First-principles data

Q: What does hybrid DFT (HSE06) give for TiS₂ (titanium disulphide) (space group C2/m, No. 12)?
A: The volume per atom is 22 Å3/atom.
In experiments on TiS2 (P-3m1), the volume is 19.14 Å³/atom (diffraction).

Q: What does PET-OMAD-S (machine-learned potential) give for Ga₇P₆Sb (space group Cm, No. 8) (remark: without LO-TO splitting)?
A: The top zone-centre optical mode is 369 cm^-1.